{"formula": "CaSi2B2O8", "sg": "No. 2", "xc": "r²SCAN", "heat of formation [eV atom⁻¹]": -2.82}
{"formula": "NbV3Co4Si4", "sg": "No. 215", "xc": "r²SCAN", "heat of formation [eV atom⁻¹]": -0.54}
{"formula": "Ga2HfS4", "sg": "No. 156", "xc": "r²SCAN+rVV10", "heat of formation [eV atom⁻¹]": -1.21}
{"formula": "NbTeCl3OF4", "sg": "No. 8", "xc": "r²SCAN+rVV10", "heat of formation [eV atom⁻¹]": -2.19}
{"formula": "PbPtO3", "sg": "No. 148", "xc": "r²SCAN+rVV10", "heat of formation [eV atom⁻¹]": -0.91}
{"formula": "Mg2FeGaAl2O8", "sg": "No. 44", "xc": "r²SCAN+U", "heat of formation [eV atom⁻¹]": -2.80}
{"formula": "Mn4GaS5", "sg": "No. 87", "xc": "r²SCAN", "heat of formation [eV atom⁻¹]": -0.93}
{"formula": "CuAuSe3S", "sg": "No. 11", "xc": "r²SCAN", "heat of formation [eV atom⁻¹]": -0.11}
{"formula": "RbK3Ta4O12", "sg": "No. 123", "xc": "r²SCAN", "heat of formation [eV atom⁻¹]": -2.90}
{"formula": "Ca2Pd2Zn", "sg": "No. 71", "xc": "r²SCAN", "heat of formation [eV atom⁻¹]": -0.70}
{"formula": "TiTe5", "sg": "No. 63", "xc": "rev-vdW-DF2", "heat of formation [eV atom⁻¹]": -0.35}
{"formula": "LaHfN2", "sg": "No. 166", "xc": "r²SCAN", "heat of formation [eV atom⁻¹]": -1.79}
{"formula": "Na2SbAsSe4", "sg": "C2", "xc": "r²SCAN+rVV10", "heat of formation [eV atom⁻¹]": -0.69}
{"formula": "LiBaGaP2", "sg": "No. 119", "xc": "r²SCAN", "heat of formation [eV atom⁻¹]": -0.96}
{"formula": "PtBe5", "sg": "No. 216", "xc": "r²SCAN", "heat of formation [eV atom⁻¹]": -0.48}
{"formula": "In4AsSe", "sg": "No. 164", "xc": "r²SCAN", "heat of formation [eV atom⁻¹]": -0.30}
{"formula": "NaCoPtO4", "sg": "No. 62", "xc": "r²SCAN", "heat of formation [eV atom⁻¹]": -1.16}
{"formula": "Hf2SnO2", "sg": "I4/mmm", "xc": "r²SCAN", "heat of formation [eV atom⁻¹]": -2.29}
{"formula": "NiAlGe", "sg": "No. 216", "xc": "r²SCAN", "heat of formation [eV atom⁻¹]": -0.42}
{"formula": "CaCu2SnGeTe4", "sg": "R3m", "xc": "r²SCAN+rVV10", "heat of formation [eV atom⁻¹]": -0.44}
{"formula": "Cu2ZnO4", "sg": "No. 88", "xc": "r²SCAN+U", "heat of formation [eV atom⁻¹]": -0.94}
{"formula": "Zn2GaAl2", "sg": "I4/mmm", "xc": "vdW-DF-cx", "heat of formation [eV atom⁻¹]": 0.02}
{"formula": "BaB2Se6", "sg": "No. 64", "xc": "r²SCAN+rVV10", "heat of formation [eV atom⁻¹]": -0.69}
{"formula": "PON", "sg": "No. 19", "xc": "r²SCAN", "heat of formation [eV atom⁻¹]": -1.25, "measured": "PON (alloy, I-42d): formation enthalpy = -371.7 kJ/mol (298 K, high-temperature solution calorimetry in sodium molybdate melt)"}
{"formula": "NH4MgF3", "sg": "No. 115", "xc": "rev-vdW-DF2", "heat of formation [eV atom⁻¹]": -1.83}
{"formula": "K2Pd", "sg": "No. 139", "xc": "r²SCAN", "heat of formation [eV atom⁻¹]": 0.18}
{"formula": "Cu3NiPd2O6", "sg": "Pmna", "xc": "r²SCAN", "heat of formation [eV atom⁻¹]": -0.78}
{"formula": "Cs2RbCa2VMo2O12", "sg": "Cc", "xc": "r²SCAN", "heat of formation [eV atom⁻¹]": -2.60}
{"formula": "Li2Ca6Sc4O11", "sg": "No. 47", "xc": "r²SCAN", "heat of formation [eV atom⁻¹]": -2.97}
{"formula": "La2W3O12", "sg": "No. 15", "xc": "HSE", "heat of formation [eV atom⁻¹]": -2.69, "measured": "formation enthalpy = -4540 kJ/mol"}
{"formula": "RbPbAu3Si2Te6", "sg": "No. 149", "xc": "r²SCAN+rVV10", "heat of formation [eV atom⁻¹]": -0.28}
{"formula": "ordered Mg0.5Zn2.5N2", "sg": "No. 5", "xc": "HSE", "heat of formation [eV atom⁻¹]": -0.03}